First-principles data

DD-r2SCANH run on B8 magnesium telluride finished: theoretical width of the largest electronic gap close to E_F = 1.850 eV, theoretical E_gap (HOMO-LUMO) = 1.850 eV; vs measured: MgTe (F-43m): band gap = 3.6 eV
B3PW91 run on 4H-zinc sulfide, Ge_S (site 1 of 2), 1 out of 16 (remark: doubtful) finished: theoretical width of the largest electronic gap close to E_F = 1.027 eV, M_tot per cell = 0.500 μB, max. atomic spin moment m_s = 0.150 μB; vs measured: undoped ZnS (4H, P63mc): band gap = 3.85 eV
HSE06+D3(BJ) run on Bi3SbS2Te4 [Pm], P substituting for Sb, 1 in 4 finished: theoretical width of the largest electronic gap close to E_F = 0.834 eV, theoretical E_gap (HOMO-LUMO) = 0.834 eV
DFT-HSE06 run on Mg6CdZnO8 [Cmmm] finished: theoretical width of the largest electronic gap close to E_F = 3.557 eV, theoretical E_gap (HOMO-LUMO) = 3.557 eV
DFT-PBEsol run on In4Al3P6Sb [P1] finished: theoretical width of the largest electronic gap close to E_F = 1.017 eV, theoretical E_gap (HOMO-LUMO) = 1.017 eV
HSE06+D3(BJ) run on HfZrTiS6 [P3m1] finished: theoretical width of the largest electronic gap close to E_F = 1.192 eV, theoretical E_gap (HOMO-LUMO) = 1.192 eV
DFT-r2SCAN run on Cs2MnCl6 [Fm-3m], neutral Mn_i, supercell size: 36 atoms finished: theoretical width of the largest electronic gap close to E_F = 0.572 eV, theoretical E_gap (HOMO-LUMO) = 0.000 eV
HSE06+D3(BJ) run on Y2CI2 [P-3m1] finished: theoretical width of the largest electronic gap close to E_F = 1.185 eV, theoretical E_gap (HOMO-LUMO) = 1.185 eV
DFT-HSE06 run on PtSSe, P substituting for Se (site 3 of 4) in a sheet, 1 in 12 finished: theoretical width of the largest electronic gap close to E_F = 1.448 eV, theoretical E_gap (HOMO-LUMO) = 0.000 eV
DFT (LDA) run on Ga5Al3TeSe7 [P3m1] finished: theoretical width of the largest electronic gap close to E_F = 0.421 eV, theoretical E_gap (HOMO-LUMO) = 0.421 eV
SG4 run on Zn2HfO4 [C2/m] finished: theoretical width of the largest electronic gap close to E_F = 2.772 eV, theoretical E_gap (HOMO-LUMO) = 2.772 eV
evGW0@PBEsol run on CdIn4P4S [R3m], Al_In (site 4 of 4), 1 out of 16 finished: theoretical width of the largest electronic gap close to E_F = 1.246 eV, theoretical E_gap (HOMO-LUMO) = 1.246 eV